PBEsol run on GeSi₂N₄ [Pm, #6], ε_biax = +1% in the (100) plane finished: maximum first-shell bond length around silicon = 1.781 Å, strain perpendicular to the (100) plane = -0.804 %
HSE06 run on tsumoite (BiTe) (remark: doubtful: the gap is so narrow that the bands may be crossed or inverted) finished: calculated smallest direct gap = 0.147 eV
LDA run on Mg₂TiSiO₆ [R3, #146] finished: direction-averaged hole mass mh (harmonic mean) = 1.623 m0
MACE-MPA-0 (machine-learned potential) run on Ba3ZrRu2O9 [P4/mmm] finished: modulus of rigidity (Hill average) = 71.39 GPa, Young's modulus E in the Hill approximation = 185.8 GPa, c11 = 243.2 GPa, c12 = 103.7 GPa, c13 = 113.9 GPa, c33 = 257.1 GPa
MACE-MPA-0 (machine-learned potential) run on TiSnS₄ [Imma, #74] finished: minimum optical phonon frequency ω_min at the Γ point (imaginary modes negative) = -54.64 cm-1
PBEsol run on ordered Cs₀.₅Li₀.₅Ta₀.₅Nb₀.₅O₃ [R3m, #160] finished: ΔEf = -2.50 eV/atom
PBE run on Hf3SiGe2O12 [P2] finished: volumetric mass density = 4.195 g/cc, ⟨dNN⟩ = 1.775 Å, cell parameter a = 5.743 Å, lattice parameter b = 6.255 Å, lattice parameter c = 9.936 Å, β (conventional cell) = 92.54 °
MACE-MPA-0 (machine-learned potential) run on IrMn [P4/mmm, #123], [110] axis strained uniaxially by +3% (remark: doubtful: it relaxed to a cell whose proportions differ from the given one's by over 8%) finished: average volume per atom = 13.9 Å3/atom [measured: unstrained IrMn (P4/mmm): volume 13.53 Å³/atom (diffraction)]
PET-MAD-S 1.6 (machine-learned potential) run on C15 SrPd₂ [Fd3̄m, #227], keeping the CaPd₂ lattice finished: longitudinal wave speed cL in a polycrystal = 4.376 km s⁻¹, S-wave velocity of the polycrystalline material = 2.120 km s⁻¹, elastic Debye temperature θD = 266.0 K
PET-OMat-S (machine-learned potential) run on LaIn₂N₃ [P3̄m1, #164] finished: bulk modulus B = 140 GPa
WC run on TiNbN₂ [P4/mmm, #123], under biaxial strain of -2.4% in the (001) plane, other dimensions fixed finished: calculated band gap = 0.00 eV
rev-vdW-DF2 run on TaW₃Te₈ [Imm2, #44] (remark: doubtful) finished: volumetric mass density = 9.426 g/cc